Calculated properties

PET-MAD-S 1.6 (machine-learned potential) predicts that Mo₃P₂Ru₃ [No. 6] (under 6 GPa pressure) has a cell volume per atom of 13.9 Å³/atom.

SevenNet-0 (machine-learned potential) predicts that Au₃In₂Pd₃Sn [No. 156] has a cell volume per atom of 19.8 Å³/atom.

optB88-vdW predicts that GaNbO₄ [No. 115] has a cell volume per atom of 10.6 Å³/atom. In the lab, GaNbO4 (C2) shows a volume of 12.59 Å³/atom (diffraction).

RPBE predicts that Br₄F₂Mg₃ [No. 139] (+2.4% equibiaxial strain in (001)) has a cell volume per atom of 28.8 Å³/atom.

DFT-PBEsol gives NTa [No. 194] a cell volume per atom of 10.5 Å³/atom. In the lab, it shows a volume of 9.89 Å³/atom (diffraction).

SevenNet-0 (machine-learned potential) predicts that BaH₂Te₂Ti [No. 25] has a cell volume per atom of 20.6 Å³/atom.

DFT-PBE predicts that In₂N₇Sc₅ [No. 166] (+2.25% equibiaxial strain in (0001)) has a cell volume per atom of 12.4 Å³/atom.

GFN1-xTB (tight binding) predicts that Si₅Sn₇ [No. 156] (under 0.5 GPa pressure) has a cell volume per atom of 27.8 Å³/atom.

DFT-PBEsol predicts that AlGa₂InO₆ [No. 146] (R3 configuration, 54% heteroatomic pairs) has a cell volume per atom of 10.1 Å³/atom.

PBE+U predicts that Li3Fe3SbO8 [C2/m] has a cell volume per atom of 10.7 Å³/atom.

DFT-PBE gives K₅LiS₆ [No. 38] a cell volume per atom of 30.1 Å³/atom.

PET-OMat-S (machine-learned potential) predicts that Mg₂Pt [No. 180] (-1% equibiaxial strain in (101̄0)) has a cell volume per atom of 18.9 Å³/atom.